DFT results

β′-AgZn in Pm-3m was studied in DFT (r2SCAN), where its average DOS within approximately ±0.2 eV of the Fermi level equals 0.233 states/eV per atom and its average electron speed at the Fermi level equals 14.69 10⁵ m/s.

Within DFT-LDA, Sc2Sb2SeTe5 in Cm (remark: doubtful: it includes the strain energy of another functional's geometry) is found to have a formation enthalpy of -0.61 eV per atom.

Within HSE06@PBE, CaCd2P2 in P-3m1 ([11-20] axis strained uniaxially by +0.8%) is found to have a calculated direct band gap of 1.654 eV. Experiment gives unstrained CaCd2P2 (P-3m1) a band gap of 1.58 eV (powder, photoluminescence).

Within hybrid DFT (HSE06), BiVO4 in P4/nbm ((001) in-plane biaxial strain of +2%, no out-of-plane cell relaxation) is found to have a calculated energy band gap of 2.53 eV.

Hg2GeSe4 in I-4 was studied in PET-OMAD-S (machine-learned potential), where its formation enthalpy equals -0.24 eV per atom.

Within DFT (PBEsol), LaY3Pt4Bi4 in Cm is found to have a length of lattice vector a of 15.72 Å, a b-axis lattice constant of 4.741 Å, a c lattice constant of 8.211 Å, a ρ of 11.14 g/cm^3, an average nearest-neighbour interatomic distance of 2.865 Å and a β (conventional cell) of 100.0 degrees.

Within PBE+U, Fe4SiO7 in P3 is found to have a length of lattice vector a of 7.922 Å and a c lattice constant of 4.860 Å.

Within GFN1-xTB (tight binding), a two-dimensional structure of WMoS4 (+2% in-plane uniaxial strain perpendicular to the shortest lattice vector) is found to have an electron band mass of 0.47 m0.